Simulation summary

Crystal	Symmetry	System	Theory	Remark	Calculated min. direct gap [eV]	measured
GaAl3N4	P-43m	at 4 GPa	HSE06@PBE	-	4.708	GaAl3N4 (alloy, P63mc): band gap 5.2 eV (film, doped, 295 K, photoluminescence)
brucite MgH2O2	P-3m1, trigonal	-	HSE06@PBE	-	6.351	-
In4TeSeS2	P3m1, trigonal	-	HSE06@PBE	-	0.691	-
MgCd2Se3	P2_1, monoclinic	+1% uniaxial strain along [010]	mBJ	-	2.476	-
CaPdBr6	R-3, rhombohedral	-	HSE06 hybrid DFT	-	1.671	-
CdZnSSe	P3m1, trigonal	-1% biaxial strain in the (0001) plane	GGA-PBE	-	0.565	Cd0.5Zn0.5S0.5Se0.5 (wurtzite, P63mc): band gap 2.43 eV (film, 300 K, optical transmission)
WCrO6	-	free-standing 2D crystal, on the lattice of WMoO6	GGA-PBE	doubtful	1.037	-
AlB2N3	Imm2, orthorhombic	+1.5% shear strain between [010] and [001]	HSE06@PBE	-	4.726	-
AuSbMo2O8	P2, monoclinic	-	GGA-PBEsol	-	0.915	-
InTeI	P21/c	-	PBE0@PBE	-	2.288	-
AuAlSSe	Cc	-	PBE0@PBE	-	3.415	-
ordered Rb0.6Na0.4Br	I4/mmm, tetragonal	+3% biaxial strain in the (001) plane	HSE06 hybrid DFT	-	4.870	-